{"formula": "Li3Ga", "sg": "Fm-3m", "case": "on the lattice of Li3Ag", "xc": "PBE", "remark": "without LO-TO splitting", "highest optical phonon frequency at Γ [1/cm]": 357}
{"formula": "monoclinic ordered Sc0.75Al0.25N", "sg": "C2/m, no. 12", "xc": "HSE06", "theoretical Eg^dir [eV]": 2.451}
{"formula": "orthorhombic Mn2InB2", "sg": "Cmmm, no. 65", "xc": "PBEsol", "cell volume per atom [Å³/atom]": 10.2}
{"formula": "Pd2Si", "sg": "P63/mmc", "xc": "r2SCAN", "density of electronic states g(E) within roughly 0.2 eV on either side of the Fermi level [states/eV per atom]": 0.429}
{"formula": "rock-salt TiN", "sg": "Fm-3m", "case": "+2.4% biaxial strain in the (111) plane, other dimensions held", "xc": "PBEsol", "mean nearest-neighbor separation [Å]": 2.137, "minimum distance from Ti to its nearest neighbors [Å]": 2.137, "maximum first-shell Ti–neighbour separation r_max [Å]": 2.137}
{"formula": "monoclinic V2Se2O11", "sg": "C2/c, no. 15", "xc": "PBE+U", "a-axis lattice constant [Å]": 15.65, "cell parameter along the b axis [Å]": 5.693, "unit-cell edge length c [Å]": 10.26, "lattice angle β of the conventional cell [deg]": 110.1}
{"formula": "orthorhombic ordered Ge0.875Sn0.125", "sg": "Amm2, no. 38", "xc": "PBEsol", "ΔEf [eV per atom]": 0.03}
{"formula": "tetragonal LuTaO4 (lutetium tantalate)", "sg": "P-42_1m, no. 113", "xc": "PBEsol", "cell volume per atom [Å³/atom]": 12.7, "lab value": "LuTaO4 (P2/c): volume = 11.92 Å³/atom (diffraction)"}
{"formula": "orthorhombic ScNbMo2Fe2", "sg": "Imm2, no. 44", "case": "ε_[010] = -0.5%, uniaxial", "xc": "TPSS", "density of electronic states g(E) within roughly 0.2 eV on either side of the Fermi level [states/eV per atom]": 1.040}
{"formula": "cubic RuSi (ruthenium monosilicide)", "sg": "P2_13, no. 198", "case": "same cell size and shape as CoSi", "xc": "PET-MAD-S 1.6 (machine-learned potential)", "longitudinal sound velocity vl (polycrystalline) [km s⁻¹]": 8.393, "isotropic aggregate VS [km s⁻¹]": 4.302, "elastic Debye temperature θD [K]": 655.4}
{"formula": "rhombohedral CuRuSeTe", "sg": "R3m, no. 160", "xc": "PBEsol", "crystal density [g/cm^3]": 8.544, "mean nearest-neighbor separation [Å]": 2.549, "a-axis lattice constant [Å]": 3.689, "unit-cell edge length c [Å]": 18.37, "average of the 6 shortest interatomic distances from the Ru site [Å]": 2.598}
{"formula": "ScVMo2", "sg": "P2/m", "case": "+3% biaxial strain in the (010) plane, other dimensions held", "xc": "PET-MAD-S 1.6 (machine-learned potential)", "softest optical mode frequency at q = 0 (negative if unstable) [1/cm]": 121.9}
{"formula": "graphite (carbon)", "sg": "P6_3/mmc, no. 194", "case": "-1% isotropic strain within the (0001) plane", "xc": "GFN1-xTB (tight binding)", "remark": "without LO-TO splitting", "highest optical phonon frequency at Γ [1/cm]": 1569, "lab value": "unstrained C (hexagonal graphite, P63/mmc): highest zone-centre phonon = 1588 cm⁻¹ (infrared spectroscopy)"}
{"formula": "BiGaO3", "sg": "R3c", "xc": "PBEsol", "electron effective mass [m_e]": 0.61}
{"formula": "Sc5Al2N7", "sg": "R-3m", "case": "+2% uniaxial strain along [0001], other dimensions held", "xc": "PBE", "electron effective mass [m_e]": 0.31}
{"formula": "monoclinic Cs2Ni2O3", "sg": "P2_1/c, no. 14", "xc": "PBE+U", "cell volume per atom [Å³/atom]": 26.8}
{"formula": "Li7Mg", "sg": "P-6m2", "case": "+2.4% biaxial strain in the (0001) plane", "xc": "MEAM (force field)", "cell volume per atom [Å³/atom]": 21.5}
{"formula": "monoclinic In4BP5", "sg": "Cm, no. 8", "xc": "PET-OMAD-S (machine-learned potential)", "cell volume per atom [Å³/atom]": 22.0}
{"formula": "hexagonal LiPd", "sg": "P-6m2, no. 187", "xc": "PBEsol", "softest optical mode frequency at q = 0 (negative if unstable) [1/cm]": 191.8}
{"formula": "tetragonal Y2Sc4GaN7", "sg": "I4mm, no. 107", "xc": "PBEsol", "crystal density [g/cm^3]": 5.177, "mean nearest-neighbor separation [Å]": 2.170, "a-axis lattice constant [Å]": 3.234, "unit-cell edge length c [Å]": 32.23, "average of the 6 shortest interatomic distances from the Ga site [Å]": 2.302}
{"formula": "tetragonal PbTiO2S", "sg": "P4/mmm, no. 123", "xc": "LDA", "softest optical mode frequency at q = 0 (negative if unstable) [1/cm]": -267.7}
{"formula": "tetragonal ordered CdSe0.25Te0.75", "sg": "P-4m2, no. 115", "xc": "PET-OMAD-S (machine-learned potential)", "ΔEf [eV per atom]": -0.42}
{"formula": "trigonal VSnS3Se", "sg": "P3m1, no. 156", "xc": "PBE+D3(BJ)", "a-axis lattice constant [Å]": 3.518, "unit-cell edge length c [Å]": 11.36, "crystal density [g/cm^3]": 4.704, "mean nearest-neighbor separation [Å]": 2.500}
{"formula": "TiVMoSi6", "sg": "P2", "xc": "PET-MAD-S 1.6 (machine-learned potential)", "ΔEf [eV per atom]": -0.47}